In₄AlP₅ (indium aluminum phosphide) (Imm2), (100) in-plane biaxial strain of -0.8% by PBE → distance from indium to the furthest atom in its first coordination sphere 2.574 angstrom, (100) out-of-plane strain 0.532 %
PdCo₂RuGe₂ (palladium cobalt ruthenium germanide) (P-6m2), at a pressure of 5 GPa by PBE → spin polarisation near the Fermi level -45.04 %, maximum site-projected spin moment 0.993 μ_B
cubic BaTiO3 (Pm-3m) by r2SCAN → atomic volume 12.9 Å³ per atom [measured: volume 12.89 Å³/atom (diffraction)]
SeTe₃W₂ (P3m1), under uniaxial strain of -1.2% in the [11-20] direction by LDA → atomic volume 22.6 Å³ per atom
GdTiGe (I4/mmm), -3% biaxial strain in the (001) plane, other dimensions held by r2SCAN → magnetic moment 2.98 μ_B/atom [measured: unstrained GdTiGe (I4/mmm): saturation moment per atom 2.333 μB (polycrystal, 10 K, saturation magnetisation)]
awaruite (FeNi₃) by PET-OMat-S (machine-learned potential) → isotropic aggregate VP 5.739 km/s, transverse acoustic velocity vT in polycrystalline form 3.298 km/s, Debye temperature from elastic constants 490.3 K [measured: FeNi3 (phase not stated): Debye temperature 400 K (calorimetric, approximate value, specific heat)]
O₂Si (P6₂22), (10-10) in-plane biaxial strain of -3% by non-SCC DFTB (tight binding) (remark: without LO-TO splitting) → highest phonon wavenumber at q = 0 (without LO–TO splitting) 1261 cm^-1 [measured: unstrained O2Si (rutile (stishovite), P42/mnm): highest zone-centre phonon 967 cm⁻¹ (Raman scattering)]
Sc₅AlN₆ (scandium aluminum nitride) (C2/m) by SevenNet-0+D3(BJ) (machine-learned potential) → formation enthalpy -1.97 eV/atom
TaCo2 (Fd-3m) by PBEsol → atomic volume 12.2 Å³ per atom [measured: volume 12.59 Å³/atom (diffraction)]
HLiNb₂O₆ (R3), at a pressure of 6 GPa by PBE0@PBE → calculated minimum direct energy gap 5.787 eV
Zn4SSe3 (P3m1) by PBE0@PBE → calculated minimum direct energy gap 3.194 eV
VSnS₄ (vanadium tin sulfide) (P3m1), (0001) in-plane biaxial strain of +1% by PBE+D3(BJ) → lattice parameter a 3.505 angstrom, lattice parameter c 11.32 angstrom, crystal density 4.106 g/cm³, average distance from each atom to its closest neighbor 2.477 angstrom, minimum distance from V to its nearest neighbors 2.413 angstrom, distance from vanadium to the furthest atom in its first coordination sphere 2.418 angstrom